First-principles data

We ran r2SCAN meta-GGA on Cd4HgSeTe4 [Cm] and found that its mean electron mass is 0.05 electron masses.

When Se substituting for Ag in chalcopyrite AgInS2 [I-42d] (1 in 8) is calculated with r2SCAN meta-GGA, the net spin moment of the cell is 1 μB and the largest spin moment on one atom is 0.412 μB.

We ran r2SCAN meta-GGA on intermetallic Nb5MoSn2 [P-4m2] and found that its density of states within about 0.4 eV of the Fermi level is 0.966 states/eV per atom.

We ran GGA-PBEsol on neutral antisite zirconium on the hafnium sublattice (site 3 of 3) in hafnium zirconium nitride (Hf6ZrN7) [C2/m] (42-atom supercell) (remark: doubtful: it relaxed to a cell whose proportions differ from the given one's by over 8%) and found that its density of states within about 0.4 eV of the Fermi level is 0.307 states/eV per atom.

When the (010) surface of silver cadmium indium selenide (AgCdInSe3) [Cm] (thickness t = 6.4 Å) is calculated with GGA-PBEsol, the computed smallest direct gap is 1.099 eV.

When the (110) surface of indium mercury telluride (In4HgTe3) [P2/c] (thickness t = 11.1 Å) is calculated with r2SCAN+D3(BJ)-ATM, the density of states within about 0.2 eV of the Fermi level is 0.260 states/eV per atom.

When the neutral potassium vacancy in potassium indium telluride (KInTe2) [I4/mcm] (32-atom supercell) is calculated with HSE06 hybrid DFT (remark: doubtful), the net spin moment of the cell is 1 μB.

When the (10-10) surface of RhTeS2 [R-3m] (thickness t = 10.2 Å) is calculated with HSE06 hybrid DFT, the computed band gap is 0.00 eV.

When a sheet of InGaSSe [Cm] (2 layers) is calculated with r2SCAN+D3(BJ), the computed band gap is 1.94 eV.

When molybdenum chromium phosphide (MoCrP4) [Cm] is calculated with HSE06 hybrid DFT, the volume is 13.3 Å³ per atom.

We ran MS-PBEl on a silicon substitutional on aluminum (site 2 of 5) in gallium aluminum arsenide (Ga3Al5As8) [Pm] (1 out of 10) (remark: doubtful: it includes the strain energy of another functional's geometry) and found that its substitution energy is 2.09 eV.

When a sheet of Ga4Se3S [C2/m] (1 layer) is calculated with rVV10, the mean electron mass is 0.17 electron masses.

When hafnium platinum silicide (Hf2PtSi3) [Fmmm] is calculated with r2SCAN meta-GGA, the density of states within about 0.4 eV of the Fermi level is 0.291 states/eV per atom.

When TaRuCu3Pt [R3m] is calculated with GGA-PBEsol, the density is 13.91 g/cm³, the mean distance to the nearest neighbour is 2.524 Å, the lattice constant a is 4.763 Å, the lattice constant c is 12.17 Å, the mean distance from Cu to its 6 nearest neighbours is 2.404 Å and the mean distance from Pt to its 6 nearest neighbours is 2.450 Å.

When the (110) surface of zinc metavanadate [Amm2] (thickness t = 3.7 Å) is calculated with vdW-DF-cx, the computed smallest direct gap is 2.570 eV. Experiment gives bulk ZnV2O6 (C2/m) a smallest direct gap of 2.6 eV (powder, diffuse reflectance).

When a barium substitutional on lanthanum in LaGe2TaO8 [I-4] (1 out of 4) is calculated with HISS (remark: doubtful: the run may have ended in a false, metastable or unconverged electronic or spin state), the computed widest gap near the Fermi level is 3.657 eV and the computed gap between filled and empty levels is 0.000 eV.

When Si substituting for Ga in In3GaN2As2 [Amm2] (1 in 4) is calculated with GGA-PBEsol, the density of states within about 0.4 eV of the Fermi level is 0.105 states/eV per atom.

When a chlorine substitutional on fluorine (next to 1 Sc) in scandium silver cobalt fluoride (ScAg2CoF7) [Imma] (1 out of 28) is calculated with r2SCANh (remark: not the ground state; doubtful), the computed gap between filled and empty levels is 2.412 eV.

We ran GGA-PBEsol on an iron substitutional on indium in fluorite-type PtIn2 (1 out of 16) (remark: doubtful) and found that its net spin moment of the cell is 2.632 μB.

When the neutral iridium vacancy in barium iridium phosphide (BaIrP) [P213] (48-atom supercell) is calculated with r2SCAN meta-GGA, the density of states within about 0.4 eV of the Fermi level is 0.310 states/eV per atom.

We ran r2SCAN+SOC on the (0001) surface of intermetallic WMoRu6 [P-3m1] (thickness t = 8.6 Å) (remark: doubtful: it includes the strain energy of another functional's geometry) and found that its surface energy is 2.64 J/m².

When a tantalum substitutional on niobium (6-fold site) in lutetium aluminum niobium oxide (LuAlNb2O8) [P1] (1 out of 6) is calculated with r2SCAN meta-GGA, the computed widest gap near the Fermi level is 3.594 eV and the computed gap between filled and empty levels is 3.594 eV.

When Cd substituting for Ge in orthorhombic Cu2GeSe3 [Imm2] (1 in 5) is calculated with GGA-PBEsol (remark: doubtful: it relaxed to a cell whose proportions differ from the given one's by over 8%), the density of states within about 0.4 eV of the Fermi level is 0.303 states/eV per atom.

When the neutral phosphorus vacancy in chromium palladium phosphide (CrPd5P) [P4/mmm] (28-atom supercell) is calculated with r2SCAN+rVV10, the density of states within about 0.4 eV of the Fermi level is 0.745 states/eV per atom, the spin polarisation near the Fermi level is 45.62 %, the net spin moment of the cell is 13.1 μB and the largest spin moment on one atom is 3.446 μB.